Computed values

* orthorhombic AuV<sub>5</sub>C<sub>2</sub> in Immm, #71: PET-MAD-S 1.6 (machine-learned potential) volume 11.6 Å³ per atom
* monoclinic AlLuCl<sub>6</sub> in C2, #5: HSE06+D3 volume 26.6 Å³ per atom
* hexagonal thallium cobalt trichloride in P6<sub>3</sub>/mmc, #194, spins parallel: r²SCAN volume 24.4 Å³ per atom
* cubic BiSnIn<sub>2</sub>Zr<sub>12</sub> in Fm-3, #202: PET-MAD-S 1.6 (machine-learned potential) volume 22.7 Å³ per atom
* orthorhombic Ta<sub>3</sub>O<sub>8</sub> in Pmma, #51, +0.75% uniaxial strain along [010]: SevenNet-l3i5 (machine-learned potential) volume 13.9 Å³ per atom; vs measured: unstrained Ta3O8 (Pmma): volume = 13.02 Å³/atom (diffraction)
* PbSrCrSnO6 in F-43m: MACE-MPA-0 (machine-learned potential) volume 13.0 Å³ per atom
* Ti2CrN3 in I4/mmm, -0.75% biaxial strain in the (001) plane: LDA volume 8.7 Å³ per atom
* zinc-blende SiSn, +0.75% biaxial strain in the (111) plane: PBEsol volume 27.3 Å³ per atom
* fcc argon: LDA volume 30.0 Å³ per atom
* monoclinic NbTa<sub>2</sub>AsO<sub>10</sub> in Cm, #8: PET-OMat-S (machine-learned potential) volume 13.2 Å³ per atom
* InSiS3 in P-31m, +2% uniaxial strain along [1-100]: rev-vdW-DF2 volume 22.2 Å³ per atom
* rhombohedral MnNiCa<sub>3</sub>O<sub>6</sub> in R-3c, #167, -3.6% biaxial strain in the (11-20) plane: r²SCAN (remark: not the ground state) volume 10.9 Å³ per atom
* monoclinic Cu<sub>3</sub>AsS<sub>3</sub>Se in Cm, #8: r²SCAN volume 18.9 Å³ per atom
* CuAu-ordered CuInS2 in P-4m2, +1% uniaxial strain along [110]: PET-OMat-S (machine-learned potential) volume 21.8 Å³ per atom; vs measured: unstrained CuInS2 (I-42d): volume = 21.04 Å³/atom (diffraction)
* HT-PtTiGe in Pnma, #62: r²SCAN volume 15.6 Å³ per atom
* C6H6N4O2 in P-1, +2% biaxial strain in the (100) plane: r2SCAN+D3(BJ) volume 9.2 Å³ per atom; vs measured: unstrained C6H6N4O2 (P-1): volume = 9.31 Å³/atom (153 K, diffraction)
* rhombohedral Hg<sub>2</sub>Cd<sub>2</sub>SeTe<sub>3</sub> in R-3m, #166: r²SCAN volume 27.2 Å³ per atom
* Ti3Te in Pm-3n: MS-PBEl volume 17.4 Å³ per atom
* Sc4SnSe3 in Cmmm: PBEsol volume 20.9 Å³ per atom
* trigonal RhBaSO<sub>6</sub> in P312, #149: r²SCAN volume 13.4 Å³ per atom
* trigonal Mg<sub>4</sub>Pb<sub>2</sub>SSe<sub>5</sub> in P3m1, #156: PET-OMat-S (machine-learned potential) volume 30.0 Å³ per atom
* K4Li2AlGaP4 in I222, +0.75% biaxial strain in the (001) plane: MACE-MPA-0+D3(BJ) (machine-learned potential) volume 22.3 Å³ per atom
* tetragonal AsPO<sub>4</sub> in I4<sub>1</sub>/a, #88, at 6 GPa: r²SCAN volume 9.7 Å³ per atom; vs measured: AsPO4 (Pnma) at ambient pressure: volume = 12.71 Å³/atom (diffraction)
* CsOsBr6 in R-3m, at 4 GPa: vdW-DF2 volume 32.6 Å³ per atom
* tetragonal Pt<sub>3</sub>Ni in P4/nmm, #129: EAM (force field) volume 13.8 Å³ per atom
* triclinic Ti<sub>4</sub>CaSrO<sub>10</sub> in P1, #1, -1% biaxial strain in the (100) plane: rigid-ion Morse (force field) volume 12.9 Å³ per atom
* epsilon-Ti2N in P42/mnm, -2.4% biaxial strain in the (100) plane: r²SCAN volume 12.0 Å³ per atom; vs measured: unstrained Ti2N (P42/mnm): volume = 12.37 Å³/atom (diffraction)
* orthorhombic SnAu<sub>2</sub>Ag<sub>5</sub>Sb in Imm2, #44: r²SCAN (remark: doubtful: it relaxed to a cell whose proportions differ from the given one's by over 8%) volume 20.7 Å³ per atom
* TiCoAl in P-62m: r²SCAN volume 13.6 Å³ per atom
* SrZrNi2Sb2 in R3m: PBEsol volume 21.5 Å³ per atom
* C6H4BClF3PO2 in C2/c: r2SCAN+D3(BJ) volume 13.3 Å³ per atom
* tetragonal Ga<sub>5</sub>NiMn<sub>4</sub> in P4/mmm, #123: PET-OMat-S (machine-learned potential) volume 13.2 Å³ per atom